| Formula | Space group | measured | Functional | Theoretical bandgap [eV] |
|---|---|---|---|---|
| K2Ac2PaTe6 | C2/m | - | HSE06 | 2.40 |
| NaLuAs₂O₇ | C2 | - | HSE06 | 5.68 |
| Ti₂VB₆ | P6/mmm | - | r2SCAN | 0.00 |
| K₄Ba₃PaO₈ | C2/m | - | HSE06 | 1.25 |
| Cs₂KMnCl₆ | I4/mmm | - | HSE06 | 1.67 |
| alpha-caesium chloride | Pm3̄m | band gap = 8.3 eV | HSE06 | 6.66 |
| K₂NaRhCl₆ | P3̄m1 | - | r2SCAN+rVV10 | 2.05 |
| CsRaSiO₃(OH) | P2₁ | - | r2SCAN | 4.30 |
| Ba₄Ag₄Si₂Te₉ | Pbam | - | HSE06 | 0.97 |
| Fr₂LiLaI₆ | Fm3̄m | - | HSE06 | 4.07 |
| AgCu₂PdF₈ | C2/m | - | HSE06 | 0.37 |
| ordered Mg₀.₂₅Hg₀.₇₅Se | I4̄2m | - | GW (G₀W₀@HSE06) | 1.10 |
| RuPdPt₂ | R3̄m | - | HSE06 | 0.00 |
| IrPt₂Zn₄ | Cmmm | - | r2SCAN | 0.00 |
| KAgCdSe2 | Cmme | - | HSE06 | 2.18 |
| Li3Cu3MnO8 | R-3m | - | HSE06 | 2.31 |
| Ba₅Au₂O₂ | C2/m | - | HSE06 | 0.00 |
| V₄MoCr₃ | Pmmm | - | r2SCAN | 0.00 |
| Cs₂KUCl₆ | Fm3̄m | - | HSE06 | 2.65 |
| PbOsF₆ | P1̄ | - | r2SCAN | 0.81 |
| YSc3Ag4 | P4/mmm | - | r2SCAN | 0.00 |
| gamma-Zn3(PO4)2 | P21/c | - | HSE06 | 5.67 |
| FeNpI₆ | P3̄1m | - | HSE06 | 1.81 |
| Ba₂CuZnO₂Se₂ | P3m1 | - | HSE06 | 0.48 |